First-principles data

Q: What does SCAN give for Au₃Sn₃BiSb₂ (P1, triclinic) (remark: doubtful: it includes the strain energy of another functional's geometry)?
A: The enthalpy of formation is -0.07 eV atom⁻¹.

Q: What does HSE give for the (100) face of Ta₂RuPt (I4/mmm, tetragonal) (film thickness 8.1 Å)?
A: The computed band gap Eg is 0.00 eV.

Q: What does rVV10 give for zinc selenide (R-3m, rhombohedral)?
A: The average volume per atom is 23.6 Å³/atom.
In experiments on ZnSe (F-43m), the volume is 22.76 Å³/atom (diffraction).

Task: estimate the PET-OMAD-S (machine-learned potential) result for BaMgCu2Si2 (P-3m1).
Answer: incompressibility 66 GPa

Task: estimate the LDA result for A-site-ordered perovskite YMn₃Al₄O₁₂ (remark: not the ground state).
Answer: computed band gap Eg 2.01 eV

Task: estimate the M11-L result for Ga substituting for Si in PtAl4Si (P4/mmm) (1 in 4).
Answer: D(E) averaged from about 0.4 eV below to about 0.4 eV above EF 0.275 states/eV per atom

Q: What does SevenNet-l3i5 (machine-learned potential) give for nickel incorporated on the silicon sublattice (NiSi) in ScPd₅Si (P4/mmm, tetragonal) (1 of 4 replaced)?
A: The energy of substitution is 3.53 eV.

Q: What does r²SCAN give for the (11-20) surface of TiNbAl (P63/mmc) (9.2 Å film)?
A: The average nearest-neighbor distance is 2.673 Å, the film thickness measured between the outermost atomic centers is 7.176 Å and the minimum interatomic distance is 2.626 Å.

Task: estimate the HSE result for a (0001)-oriented slab of Mg₆Ir₂Rh (thickness: approx. 8 Å, indexing: ordered cell, substitution: Ag for outermost Mg).
Answer: computed band gap Eg 0.00 eV

Q: What does evGW0@r2SCAN give for AlIn₄As₂Sb₃ (Cm, monoclinic)?
A: The computed band gap Eg is 0.55 eV.

Q: What does r²SCAN give for Hf substituting for Sc in Sc2RuBi (P4/mmm) (1 in 16)?
A: The unit-cell edge length a is 3.264 Å, the cell parameter along the c axis is 7.936 Å, the mean dopant–neighbour distance over the 13 closest atoms is 3.116 Å and the change in average atomic volume is 0.002 %.

Q: What does M05-2X give for copper incorporated on the aluminum sublattice (CuAl) in α-alumina (1 of 16 replaced) (remark: doubtful)?
A: The computed widest DOS gap near the Fermi level EF is 6.637 eV.
In experiments on undoped Al2O3 (α, R-3c), the band gap is 8.8 eV (direct).